Calculations on MnCl3 (R-3) with LDA+U yield a net spin moment of 1.00 μ_B/atom.

With DFT-r2SCAN, we obtain for Sr2Ni2As2N (C2/m) (+2% uniaxial strain along [001], other dimensions held) a ⟨d<sub>NN</sub>⟩ of 2.213 angstrom, a min. As–1NN distance of 2.362 angstrom and a longest center-to-vertex distance in the As coordination polyhedron of 2.403 angstrom.

Calculations on monoclinic Al<sub>2</sub>SeSCl<sub>2</sub> (Pm, #6) (uniaxial [010] strain of -1.2%) with r²SCAN+D4 yield a cell volume per atom of 24.4 Å³/atom.

Calculations on orthorhombic V<sub>2</sub>IrRh (Cmmm, #65) (applied [100]–[001] shear of +1.8%) with DFT-HSE06 yield a DOS within ~0.2 eV of E<sub>F</sub> of 0.226 states/eV per atom.

With DFT-HSE06, we obtain for trigonal CdSnS (P3m1, #156) (-1.2% (0001) biaxial strain) a DOS within ~0.2 eV of E<sub>F</sub> of 0.270 states/eV per atom and an average Fermi velocity of 8.602 10⁵ m/s.

With optB86b-vdW, we obtain for tetragonal TiNi<sub>2</sub>Ga (P4/mmm, #123) (+1.6% (001) biaxial strain) a DOS within ~0.2 eV of E<sub>F</sub> of 0.852 states/eV per atom and an average Fermi velocity of 2.344 10⁵ m/s.

Calculations on orthorhombic TiCu<sub>6</sub>Al<sub>5</sub> (Cmmm, #65) with DFT-r2SCAN yield a DOS within ~0.4 eV of E<sub>F</sub> of 0.410 states/eV per atom.

Experimentally, unstrained CsCuBr3 (C2221) has a volume of 30.98 Å³/atom (diffraction). With DFT-r2SCAN, we obtain for tetragonal cesium tribromocuprate(II) (I4/mmm, #139) (uniaxial [001] strain of +1.6%) a cell volume per atom of 31.2 Å³/atom.